First-principles data

With DFT (PBEsol), we obtain for HfZrSe2Te2 (space group Pm) a DOS near EF (about ±0.2 eV) of 0.227 states/eV per atom.
With DFT (PBE), we obtain for neutral antisite gallium on the arsenic sublattice in ZB gallium arsenide (32-atom cell, As-rich) (remark: doubtful: it includes the strain energy of another functional's geometry) a formation enthalpy of 2.79 eV.
Calculations on bcc iron(110) (6.0 Å film) with BLYP yield a magnetic moment per atom of 2.70 Bohr magnetons per atom.
With DFT (PBE), we obtain for a neutral sodium monovacancy in NaBiF2Br2 (space group P4mm) (under +2% of biaxial strain in the (001) plane, 24-atom cell) (remark: doubtful) a total spin moment per cell of 1 Bohr magnetons.
With SCAN, we obtain for a neutral Al vacancy (site 3 of 5) in WMoAl10 (space group P312) (36-atom cell, from the pure elements) (remark: doubtful: it includes the strain energy of another functional's geometry) a formation enthalpy of 2.12 eV.
With PW91, we obtain for Si3GeSn2 (space group I-4m2) (remark: doubtful: it includes the strain energy of another functional's geometry) an enthalpy of formation of 0.15 eV atom⁻¹.
Calculations on Co2Cu3 (space group Immm) with PET-OMat-S (machine-learned potential) (remark: without LO-TO splitting) yield a highest optical phonon frequency at Γ of 263 cm^-1.
With DFT-LDA, we obtain for the (110) face of GeSe2 (germanium diselenide) (space group I-42d) (12.8 Å film) (remark: doubtful: it includes the strain energy of another functional's geometry) a surface energy γ of 0.62 J/m^2.
Calculations on the (001) face of HfGeO4 (hafnium germanate) (space group I4_1/a) (7.9 Å film) with DFT (PBE) yield an IP of 7.51 eV.
With HSE06@PBE, we obtain for ordered Na0.5K0.5Cl(11-20) (space group R-3m) (8.5 Å film) an EA of 1.46 eV.
Calculations on ordered Ta0.5Nb0.5Ru (space group P4/mmm) with DFT (PBEsol) yield a DOS near EF (about ±0.2 eV) of 0.841 states/eV per atom, a ⟨vF⟩ of 4.140 10⁵ m/s, a polycrystalline shear modulus in the Voigt-Reuss-Hill approximation of 91.91 GPa, a Young's modulus E in the Hill approximation of 246.1 GPa, a C11 of 438.4 GPa and a C12 of 150.5 GPa.
With vdW-DF-cx, we obtain for a neutral Sr vacancy in MgCu2-type SrAl2 (space group Fd-3m) (48-atom cell, Sr-rich) (remark: doubtful: it includes the strain energy of another functional's geometry) a formation enthalpy of 2.25 eV.
Calculations on chalcopyrite silver indium telluride(110) (6.7 Å film) with DFT-LDA yield an avg. NN distance rNN of 2.704 Å, a slab thickness d between the centres of the outermost atoms of 5.184 Å and a min. internuclear distance of 2.670 Å.
With DFT-LDA, we obtain for Au3Mg2(0001) (space group P-3m1) (11.2 Å film) an electron work function of 3.85 eV.
When CrI2 (Cmc21) is measured, the ordered moment is 2.95 μB (for Cr, 8 K, time-of-flight neutron powder diffraction). With PBE+U, we obtain for CrI2 (chromium(II) iodide) (space group Cmc2_1) a largest atomic spin magnetic moment of 3.808 Bohr magnetons.
With hybrid DFT (HSE06), we obtain for the (11-20) surface of Na3LiS4 (space group P-6m2) (10.8 Å film) an IP of 4.85 eV.
Experimentally, SiO2 (phase not stated) has an electron affinity of 0.9 eV. Calculations on alpha-quartz silica(0001) (space group P3_221) (9.1 Å film) with HSE06@PBE yield an EA of 4.01 eV.
With DFT (PBEsol), we obtain for a neutral K interstitial in K2S (space group Fm-3m) (24-atom cell) (remark: doubtful) a total spin moment per cell of 0.097 Bohr magnetons and a largest atomic spin magnetic moment of 0.002 Bohr magnetons.
Calculations on the (010) surface of CoPtSi2 (space group Pmc21) (17.7 Å film) with DFT-LDA yield a DOS near EF (about ±0.2 eV) of 0.303 states/eV per atom.
Calculations on LaCu2Sn2(100) (space group P4/nmm) (9.0 Å film) with DFT (r2SCAN) yield a DOS near EF (about ±0.2 eV) of 0.505 states/eV per atom.
With DFT-LDA, we obtain for a neutral yttrium monovacancy in YSc2InN4 (space group R3m) (32-atom cell, from the pure elements) (remark: doubtful: it includes the strain energy of another functional's geometry) a formation enthalpy of 8.86 eV.
With DFT (r2SCAN), we obtain for Pd6ZnPb (space group P4/mmm) a lattice constant a of 5.675 Å and a c-axis length of 3.928 Å.
Calculations on neutral carbon at an interstitial site in Ti8N5 (space group P-4m2) (26-atom cell) with SCAN yield a DOS near EF (about ±0.4 eV) of 0.536 states/eV per atom.
Experimentally, HfO2 (phase not stated) has an electron affinity of 2.5 eV. Calculations on the (100) face of HfO2 (hafnium oxide) (space group P4_2/nmc) (14.1 Å film) with DFT-LDA yield an EA of 2.25 eV.